Computed values

At the AM05 level, hexagonal tungsten silicide (+2% (10-10) biaxial strain) (remark: doubtful: the gap is so narrow that the bands may be crossed or inverted) shows a computed smallest direct gap of 0.617 eV.

According to DD-r2SCANH, trigonal cadmium dibromide (space group P3m1) has a computed smallest direct gap of 5.263 eV. In the lab, CdBr2 (R-3m) shows an optical gap of 4.96 eV (lowest exciton absorption band).

At the r2SCAN level, monoclinic CuAlGaS3Br (space group Cm) (sheared by +3% between the [001] and [010] axes) shows a computed smallest direct gap of 1.521 eV.

At the r2SCAN level, orthorhombic K2Pt3Te4 (space group Fmmm) shows a computed smallest direct gap of 1.087 eV.

According to LDA+SOC, 3R-MoS2 (space group R3m) has a computed smallest direct gap of 1.763 eV.

According to r2SCAN0, LuBrI2 (space group P21/m) (+1.5% biaxial strain in the (010) plane, other dimensions held) has a computed smallest direct gap of 4.511 eV.

According to mTASK, hexagonal zinc monoxide (space group P63mc) has a computed smallest direct gap of 2.002 eV. In experiments on ZnO (hexagonal, P63mc), the band gap is 3.35 eV.

At the M06 level, hexagonal Mg2ZnO3 (space group P-6m2) (+2% biaxial (0001) strain at constant perpendicular cell length) shows a computed smallest direct gap of 4.767 eV.

According to LDA, tetragonal Na2MgGeSe4 (space group I-4) (at 1 GPa) (remark: doubtful: it relaxed to a cell whose proportions differ from the given one's by over 8%) has a computed smallest direct gap of 1.836 eV.

According to PBE0, trigonal SnSc4Te7 (space group P-3m1) has a computed smallest direct gap of 1.993 eV.

According to HSE06, cubic Ca6ZrSe8 (space group Fm-3m) (-1.2% (111) biaxial strain) has a computed smallest direct gap of 2.480 eV.

At the rVV10 level, monoclinic tetraarsenic pentasulfide (space group P21/m) (at 4 GPa) shows a computed smallest direct gap of 1.394 eV.